Computed values

We ran r²SCAN on TaIrGe in Pnma and found that its volume is 15 Å³/atom.

We ran r²SCAN on Sc4Ru7As6 in Im-3m and found that its volume is 16 Å³/atom.

We ran r2SCAN+rVV10 on Ba5Sb4Te3 in C2/m and found that its volume is 41 Å³/atom.

When Sr9Y2Bi2Se9 in C2/m is calculated with r²SCAN, the volume is 31 Å³/atom.

When Ti6MgC3O6 in P-31m is calculated with r²SCAN, the volume is 11 Å³/atom.

When Hf2GeSiO8 in C2/m is calculated with r²SCAN, the volume is 11 Å³/atom.

When Bi4TiBa4 in P-43n is calculated with r2SCAN+rVV10, the volume is 42 Å³/atom.

When VZn13O14 in P3 is calculated with r²SCAN, the volume is 12 Å³/atom.

Measurements on Zn2SiO4 (R-3) find a volume of 12.46 Å³/atom (diffraction). When Zn2SiO4-II is calculated with r²SCAN, the volume is 11 Å³/atom.

In experiments on SrCaSiO4 (Pna21), the volume is 13.21 Å³/atom (diffraction). We ran HSE on SrCaSiO4 in Pnma and found that its volume is 15 Å³/atom.

When SnZrO3 in P2_1/c is calculated with HSE, the volume is 14 Å³/atom.

When AgCaSrIO6 in P2_1 is calculated with HSE, the volume is 14 Å³/atom.

We ran r2SCAN+rVV10 on VTi6GaO16 in Pm and found that its volume is 10 Å³/atom.

When HfScGe in I4/mmm is calculated with r²SCAN, the volume is 20 Å³/atom.

Experiment gives Ag (Fm-3m) a volume of 17.05 Å³/atom (293 K, diffraction). When Ag in C2/m (non-spin-polarized) is calculated with r2SCAN+rVV10, the volume is 18 Å³/atom.

When Sr3PbS4 in R-3m is calculated with r²SCAN, the volume is 27 Å³/atom.

When NP-SnPdLa is calculated with r²SCAN, the volume is 25 Å³/atom.

When ScBiLaKO6 in Pc is calculated with r²SCAN, the volume is 14 Å³/atom.

When WO3 (P21/c) is measured, the volume is 13.22 Å³/atom (diffraction). When WO3 in I-42d is calculated with HSEsol, the volume is 16 Å³/atom.

When GaSi23 in Pm-3n is calculated with r²SCAN, the volume is 22 Å³/atom.

We ran r²SCAN on Na2La2Mn2AlO10 in I4/mmm and found that its volume is 12 Å³/atom.

Experiment gives CoGa3 (P42/mnm) a volume of 15.33 Å³/atom (diffraction). We ran r2SCAN+rVV10 on CoGa3 in P42/mnm and found that its volume is 15 Å³/atom.

We ran r2SCAN+rVV10 on TiLi4O4 in Cmcm and found that its volume is 10 Å³/atom.

When Hf4CaO9 in P-1 is calculated with r²SCAN, the volume is 12 Å³/atom.